Q: What does DFT-r2SCAN give for CuNiP [P4/nmm, tetragonal]?
A: The mass density is 7.056 g/cm³, the ⟨d_NN⟩ is 2.269 Å, the unit-cell edge length a is 3.611 Å, the lattice parameter c is 5.532 Å and the Cu-site bond distance averaged over the first neighbor shell is 2.262 Å.

Q: What does r²SCAN+rVV10 give for PbSc2RuO6 [R3, rhombohedral] (+2% biaxial strain in the (0001) plane) (remark: doubtful: the gap is so narrow that the bands may be crossed or inverted)?
A: The calculated band gap is 0.1 eV.

Task: estimate the DFT (LDA) result for Ti2VSi2 [P4/mbm, tetragonal].
Answer: volume per atom 14 Å³ per atom

Q: What does DFT-PBEsol give for Co3Ag2Sn [C2/m, monoclinic]?
A: The density of states N(E) averaged over approximately E_F ± 0.2 eV is 0.869 states/eV per atom, the DOS spin polarization near E_F is -59.75 %, the isotropic shear modulus μ (Hill approximation) is 38.41 GPa, the modulus of elasticity (Hill average) is 105.5 GPa, the highest spin magnetic moment among all atomic sites is 1.820 Bohr magnetons and the Poisson's ratio (Hill) is 0.373.

Task: estimate the DFT-r2SCAN result for BaRhO6I [P312, trigonal] (+6.75% shear strain between [11-20] and [0001]).
Answer: ⟨d_NN⟩ 2.003 Å, distance from iodine to the closest atom in its first coordination shell 1.911 Å and longest I–neighbour distance in the first coordination sphere 1.916 Å

Q: What does DFT-PBEsol give for Ti2NiGa [P4/mmm, tetragonal]?
A: The bulk resistivity at room temperature is 27 uOhm cm.

Task: estimate the DFT-PBEsol result for Na3BiS4 [I-43m].
Answer: ΔE_f -0.6 eV per atom

Task: estimate the DFT (LDA) result for Ca3NSb [Pm-3m, cubic] (at 4.5 GPa) (remark: doubtful: the gap is so narrow that the bands may be crossed or inverted).
Answer: calculated E_g^dir 0.104 eV

Q: What does DFT-HSE06 give for Ge3P4 [Fd-3m]?
A: The density of states N(E) averaged over approximately E_F ± 0.4 eV is 0.379 states/eV per atom.

Q: What does MACE-MPA-0 (machine-learned potential) give for PdPt4Ag4 [I4/mmm]?
A: The θ_D^el is 228.9 K.

Task: estimate the DFT-PBEsol result for CdSc2Ag [P4/mmm] (on the lattice of CdY2Ag).
Answer: calculated band gap 0.0 eV

Q: What does DFT (LDA) give for Li2SnSTe2 [P3m1, trigonal]?
A: The density of states N(E) averaged over approximately E_F ± 0.2 eV is 0.497 states/eV per atom.

Q: What does DFT-r2SCAN give for rutile IrO2 (+1% uniaxial strain along [100])?
A: The density of states N(E) averaged over approximately E_F ± 0.2 eV is 0.480 states/eV per atom, the orientationally averaged unscreened plasma frequency is 3.911 eV, the orientationally averaged ρλ figure of merit is 11.94 10⁻¹⁶ Ω m², the strain energy E_s is 0.347 meV per atom and the axial stress under uniaxial loading (tensile positive) is 1.052 GPa.

Task: estimate the HLE16 result for Ag3AuSe2 [R32, rhombohedral].
Answer: electron effective mass 0.39 m0

Q: What does DFT-HSE06 give for GaAl3P3As [Pm, monoclinic]?
A: The volume per atom is 21 Å³ per atom.

Task: estimate the DD-RSH-CAM result for MgCd2ZnSe4 [Pm, monoclinic] (at 1 GPa).
Answer: calculated band gap 2.7 eV

Task: estimate the DFT-PBEsol result for GeSi3C6 [Cm, monoclinic] (at 15 GPa).
Answer: lowest optical-branch frequency at the BZ center (negative for an imaginary mode) 149.1 1/cm

Q: What does DFT (LDA) give for GaAlSe3 [Cmc21, orthorhombic]?
A: The volume per atom is 22 Å³ per atom.

Task: estimate the DFT-r2SCAN result for BeZnSTe [R3m, rhombohedral] (+0.8% uniaxial strain along [0001]).
Answer: unit-cell edge length a 3.897 Å, lattice parameter c 19.56 Å, mass density 4.532 g/cm³, ⟨d_NN⟩ 2.350 Å, distance from tellurium to the closest atom in its first coordination shell 2.444 Å and longest Te–neighbour distance in the first coordination sphere 2.540 Å

Q: What does DFT-r2SCAN give for ZnCd3C4N8 [R-3m, rhombohedral]?
A: The volume per atom is 13 Å³ per atom.

Task: estimate the DFT-PBEsol result for LaPtSi [I41md, tetragonal].
Answer: volume per atom 22 Å³ per atom

Task: estimate the DFT-PBEsol result for Y2ZnAl3 [P63/mmc, hexagonal].
Answer: density of states N(E) averaged over approximately E_F ± 0.4 eV 0.630 states/eV per atom, isotropic shear modulus μ (Hill approximation) 54.93 GPa, modulus of elasticity (Hill average) 134.1 GPa, elastic stiffness c11 166.8 GPa, elastic stiffness c12 43.22 GPa and elastic stiffness c13 45.12 GPa

Task: estimate the revTPSS result for TaRu2RhAl2 [P4mm].
Answer: density of states N(E) averaged over approximately E_F ± 0.2 eV 0.485 states/eV per atom

Q: What does DFT (LDA) give for B2 IrAl [Pm-3m, cubic]?
A: The ΔE_f is -1.0 eV per atom.
In the lab, it shows a formation enthalpy of -185 kJ/mol, or -0.961 eV per atom (give or take 0.018, by direct synthesis calorimetry).

Task: estimate the DFT (LDA) result for 1T-SnSe2 (+1.12% shear strain between [11-20] and [0001]) (remark: without LO-TO splitting).
Answer: maximum zone-center phonon frequency (no LO-TO splitting) 242 1/cm

Task: estimate the DFT-r2SCAN result for Ra2MgCaSe4 [P2/m, monoclinic] (on the lattice of Ba2MgCaSe4) (remark: without LO-TO splitting).
Answer: maximum zone-center phonon frequency (no LO-TO splitting) 225 1/cm

Task: estimate the DFT-PBEsol result for epsilon-TiO (-0.8% biaxial strain in the (10-10) plane).
Answer: calculated band gap 0.0 eV

Task: estimate the DFT-r2SCAN result for beta-PtO2 [Pnnm] (-4.5% uniaxial strain along [001]).
Answer: lowest optical-branch frequency at the BZ center (negative for an imaginary mode) 176.3 1/cm

Q: What does r²SCAN+D3(BJ)-ATM give for Mg2Al2S2Se3 [P-3m1]?
A: The volume per atom is 22 Å³ per atom.

Q: What does HISS give for Li2Pd3O4 [Immm, orthorhombic]?
A: The hole conductivity effective mass (directional harmonic mean) is 0.632 m0 and the highest Γ-point phonon frequency of the simulation cell is 679.8 1/cm.

Task: estimate the DFT-r2SCAN result for BeAg2GeTe3Se [P1, triclinic].
Answer: lowest optical-branch frequency at the BZ center (negative for an imaginary mode) 28.92 1/cm

Task: estimate the HISS result for zircon-type ScVO4 [I41/amd, tetragonal].
Answer: lowest optical-branch frequency at the BZ center (negative for an imaginary mode) 121.0 1/cm